Simulation summary

| Compound | Symmetry | System | Method | Volume [Å³/atom] | observed |
|---|---|---|---|---|---|
| Bi2KRbTi4W10 | P4/nmm | - | r²SCAN+rVV10 | 21.0 | - |
| ilmenite-type MnNiO3 | - | - | r²SCANh | 9.3 | - |
| BiKO6Te | P312 | - | r2SCAN | 16.7 | - |
| N3ThV | Pm-3m | - | r2SCAN | 11.4 | - |
| As7Cs6RbS15Si | P-1 | - | r²SCAN+rVV10 | 31.2 | - |
| Cu2O | Pbcm | - | r²SCAN+U+rVV10 | 12.6 | Cu2O (Pn-3m): volume 12.96 Å³/atom (diffraction) |
| O7Sr2Ta2 | P21/c | - | r2SCAN | 13.9 | O7Sr2Ta2 (Cmc21): volume 13.84 Å³/atom (diffraction) |
| Ba2C6PtZn | P-6m2 | - | r²SCAN+rVV10 | 16.1 | - |
| GaO4P | P21/c | - | HSE06 | 16.0 | GaO4P (P3121): volume 12.74 Å³/atom (293 K, diffraction) |
| Al2MnNi | R-3m | - | r2SCAN | 12.8 | - |
| Cd7HgTe8 | F-43m | - | r²SCAN+rVV10 | 34.7 | - |
| Ge6Mg4Pt3Rh4 | Pm-3n | - | r2SCAN | 15.7 | - |
| CdRhSn | Amm2 | - | r2SCAN | 20.9 | - |
| Ca2O5Pd3 | Cccm | - | r2SCAN | 12.0 | - |
| Li4NiO12Sn4 | Pc | - | r2SCAN | 10.9 | - |
| Cl24H88O40Sn3Xe | P-1 | - | r²SCAN+rVV10 | 11.2 | - |
| GePt6Rh | I-42m | - | r2SCAN | 15.1 | - |
| K2Sb2Te2Ti3 | P-3m1 | - | r²SCAN+rVV10 | 29.6 | - |
| CsRbSn2I6 | Pmn21 | - | r²SCAN+rVV10 | 44.3 | - |
| Zn8Hf12N9 | P3 | no spin | r2SCAN | 13.6 | - |
| Sn12Ta5Se22 | P1 | - | r²SCAN+rVV10 | 24.9 | - |
| RbVO3 | Pbcm | - | r2SCAN | 17.2 | volume 17.18 Å³/atom (diffraction) |
| Bi2O3 | P-1 | - | r²SCAN+D4 | 17.3 | Bi2O3 (P-421c): volume 16.91 Å³/atom (diffraction) |
| Al17AuCo21Te2 | I4mm | - | r2SCAN | 12.4 | - |
| MgSe | I4/m | - | r²SCAN+rVV10 | 21.1 | - |
| NaCa14Ru(O2)16 | Imm2 | - | r2SCAN | 12.1 | - |
| Ac3GeS2 | Pmma | - | r2SCAN | 30.8 | - |
| ThAg2In | Fm-3m | - | r2SCAN | 22.8 | - |
| Cu3Ga5As2S6 | I-43m | no spin | r2SCAN | 19.6 | - |
| B2Fe3O6 | Pnnm | - | HSE06 | 9.9 | - |
| Al2Ca3Ge3O12 garnet | - | - | PBEsol | 11.1 | - |
| BiSc6Se4 | Cmcm | - | r2SCAN | 21.7 | - |